| Compound | Space group | System | Theory | Remark | Result | observed |
|---|---|---|---|---|---|---|
| 21R-SiC | - | - | PBEsol | - | mean density of states in a window of roughly ±0.4 eV centred on E_F 0.185 states/eV per atom | - |
| tetragonal HfVO4 | I-4m2, no. 119 | - | RPBE+U | - | mean density of states in a window of roughly ±0.2 eV centred on E_F 0.575 states/eV per atom; spin polarization ratio near the Fermi energy 100 %; largest single-site spin moment (m_max) 1.187 μB | - |
| LaY | P-6m2 | +3.6% biaxial strain in the (0001) plane | LDA | - | mean Fermi speed 2.887 10⁵ m/s; direction-averaged in-plane stress σ_ip (positive for tension) 2.254 GPa | - |
| B2 TiFe | - | P = 4 GPa | PW91 | - | volume 12.6 Å^3/atom | TiFe (Pm-3m) at ambient pressure: volume = 13.18 Å³/atom (diffraction) |
| orthorhombic GeSi5 | Imm2, no. 44 | P = 6 GPa | PBEsol | - | unit cell dimension a 3.795 angstrom; unit cell dimension b 11.37 angstrom; c lattice constant 5.359 angstrom; mass density 3.059 g/cm^3; average distance from each atom to its closest neighbor 2.313 angstrom; d_min(Ge–first shell) 2.343 angstrom | - |
| La6CdInC2 | P4/mmm | +2.4% biaxial strain in the (110) plane | MACE-MPA-0 (machine-learned potential) | - | volume 28.6 Å^3/atom | - |
| cubic CsKSnCl6 | F-43m, no. 216 | uniaxially strained by -2.4% along [001] | HSE06@PBE | - | calculated minimum vertical band gap 3.808 eV | - |
| trigonal Pb2Si4C3Ge3 | P3m1, no. 156 | - | rev-vdW-DF2 | - | volume 17.2 Å^3/atom | - |
| Sn2CrMoTe6 | - | atomically thin sheet | PBE | - | largest single-site spin moment (m_max) 2.928 μB | - |
| demicheleite-(Cl) (BiSCl) | Pnma | +1.5% uniaxial strain along [001] | GLLB-SC | - | calculated minimum vertical band gap 3.225 eV | unstrained BiSCl (Pnma): band gap = 1.89 eV (experimental value quoted from Springer Materials) |
| trigonal GaAl2Sb3 | P3m1, no. 156 | - | GW (G0W0 from PBE) | - | calculated minimum vertical band gap 1.007 eV | - |
| monoclinic ordered Hf0.5Zr0.5SiO4 | P2, no. 3 | - | r²SCAN0 | - | calculated E_g 6.54 eV | - |
| EuZrO2S | P4/mmm | - | MACE-MPA-0 (machine-learned potential) | - | polycrystalline shear modulus in the Voigt-Reuss-Hill approximation 46.29 GPa; E_Hill 117.2 GPa; single-crystal elastic constant C11 258.5 GPa; single-crystal elastic constant C12 83.39 GPa; single-crystal elastic constant C13 30.16 GPa; single-crystal elastic constant C33 81.90 GPa | - |
| rock salt HfN | Fm-3m, no. 225 | - | r2SCAN | - | K_0 284 GPa | bulk modulus = 260 GPa |
| orthorhombic Al3B5N8 | Imm2, no. 44 | P = 1.5 GPa | rev-vdW-DF2 | doubtful | m_h* (harmonic average over directions) 1.149 mₑ | - |
| cubic KLaTi2O6 | Fm-3m, no. 225 | - | PBEsol+U | - | calculated E_g 1.96 eV | - |
| TaWMo2Se8 | P-6m2 | -1.5% biaxial strain in the (11-20) plane | PBE+D3(BJ) | - | (11-20) out-of-plane strain 0.524 % | - |
| orthorhombic ThAu | Cmcm, no. 63 | (001) in-plane biaxial strain of +0.5% | rVV10+SOC | - | calculated E_g 0.00 eV | - |
| hexagonal InP | P63mc, no. 186 | constrained to the InAs lattice | PBE | without LO-TO splitting | highest phonon wavenumber at q = 0 (without LO–TO splitting) 270 cm-1 | unstrained InP (zinc blende, F-43m): highest zone-centre phonon = 305 cm⁻¹ (single crystal, 300 K, Raman scattering) |
| PbF2 | Fm-3m | - | PBEsol | - | volume 16.7 Å^3/atom | volume = 17.38 Å³/atom (diffraction) |
| tetragonal ordered Ge2.5Si0.5N4 | I-4, no. 82 | - | PBE0@PBE | - | calculated E_g 4.46 eV | - |
| trigonal SnSTe | P3m1, no. 156 | P = 6 GPa | r²SCAN+rVV10 | - | mean density of states in a window of roughly ±0.4 eV centred on E_F 0.326 states/eV per atom | - |
| Na4Mn4PAs3 | Pmm2 | spins ferromagnetic | HSEsol | - | net magnetization 1.33 Bohr magnetons per atom | - |
| MoSSe | - | atomically thin sheet | PBEsol | - | m_h* (harmonic average over directions) 0.660 mₑ | - |
| orthorhombic Co2PtAl | Pmmm, no. 47 | (100) in-plane biaxial strain of +1.6% | PBEsol | - | maximum distance from Co to its first-shell neighbors 2.717 angstrom; (100) out-of-plane strain -0.956 % | - |
| orthorhombic ordered AlP0.25As0.75 | Pmm2, no. 25 | - | PBE+D3(BJ) | - | volume 22.1 Å^3/atom | - |
| monoclinic ordered PbSe0.6Te0.4 | C2/m, no. 12 | (0001) in-plane biaxial strain of -1.6% | r2SCAN | - | volume 31.1 Å^3/atom | - |
| orthorhombic PtPd2Ni3Si3 | Amm2, no. 38 | (010) in-plane biaxial strain of +1.6% | PBE | - | unit cell dimension a 3.565 angstrom; unit cell dimension b 10.43 angstrom; c lattice constant 6.287 angstrom; mass density 9.496 g/cm^3; average distance from each atom to its closest neighbor 2.366 angstrom; d_min(Si–first shell) 2.314 angstrom | - |
| GaAlP2 | R3m | +1.2% shear strain between [0001] and [1-100] | GFN1-xTB (tight binding) | without LO-TO splitting | highest phonon wavenumber at q = 0 (without LO–TO splitting) 396 cm-1 | - |
| trigonal Zn3SeTe2 | P3m1, no. 156 | - | LDA | - | formation energy from the elements -0.33 eV/atom | - |
| Li2PBiO6 | R3 | - | PBEsol | - | mass density 5.669 g/cm^3; average distance from each atom to its closest neighbor 1.832 angstrom; unit cell dimension a 5.067 angstrom; c lattice constant 13.82 angstrom; average distance from the P site to its 6 nearest neighbors 1.738 angstrom | - |
| tetragonal Sb2Sr2CaFe2O8 | I4/mmm, no. 139 | - | LDA | - | calculated E_g 0.00 eV | - |